At the DFT-LDA level, zinc-blende indium mononitride shows a volume per atom of 15.0 Å3/atom. When InN (P63mc) is measured, the volume is 15.39 Å³/atom (diffraction).
According to HSEsol, BaYAuTe3 (Cmcm) has a computed minimum vertical band gap of 1.427 eV.
According to DFT-LDA, AuPbBi (P3m1) (on the lattice of AuSnBi) has a density of states within about 0.2 eV of the Fermi energy of 0.459 states/eV per atom and an avg. Fermi velocity v$_F$ of 11.22 10⁵ m/s.
At the PBEsol+DMFT level, Sr$_2$YFeO$_6$ (Fm-3m) (remark: not the ground state) shows a largest local d moment surviving at long times in the paramagnet of 2.891 μB and a largest equal-time local magnetic moment of any d shell of 3.149 μB.
At the mBEEF level, Zn$_3$Al (R-3m) (constrained to the Au$_3$Al lattice) (remark: doubtful) shows a density of states within about 0.2 eV of the Fermi energy of 0.325 states/eV per atom and an avg. Fermi velocity v$_F$ of 10.94 10⁵ m/s.
At the TPSS level, V$_6$PdSi (Pm-3) shows a computed band gap of 0.00 eV.
According to SG4, TlIrTe2 (P-3m1) (on the lattice of KIrTe2) has a lowest zone-centre optic mode frequency (negative when imaginary) of 32.51 cm⁻¹.
According to r2SCAN meta-GGA, TiSiC$_2$ (P6$_3$mc) (under biaxial strain of -4.5% in the (10-10) plane, other dimensions fixed) has an elastic strain energy of 70.65 meV per atom and an average in-plane stress (tensile positive) of -23.15 GPa.
At the PET-MAD-S 1.6+D3(BJ) (machine-learned potential) level, AtBr$_3$ (Cmc2$_1$) (remark: doubtful: it relaxed to a cell whose proportions differ from the given one's by over 8%) shows a lowest zone-centre optic mode frequency (negative when imaginary) of 21.76 cm⁻¹.
According to r²SCAN+rVV10+SOC, Ti$_3$C$_2$N (I4/mmm) has a volume per atom of 9.8 Å3/atom.
At the r²SCAN+D3(BJ) level, PoGa$_2$S$_4$ (I4/m) shows a ΔE$_f$ of -0.69 eV atom⁻¹.
At the r²SCAN+SOC level, Ti2Au2CuZnAl2 (P-4m2) shows a density of states within about 0.2 eV of the Fermi energy of 0.555 states/eV per atom.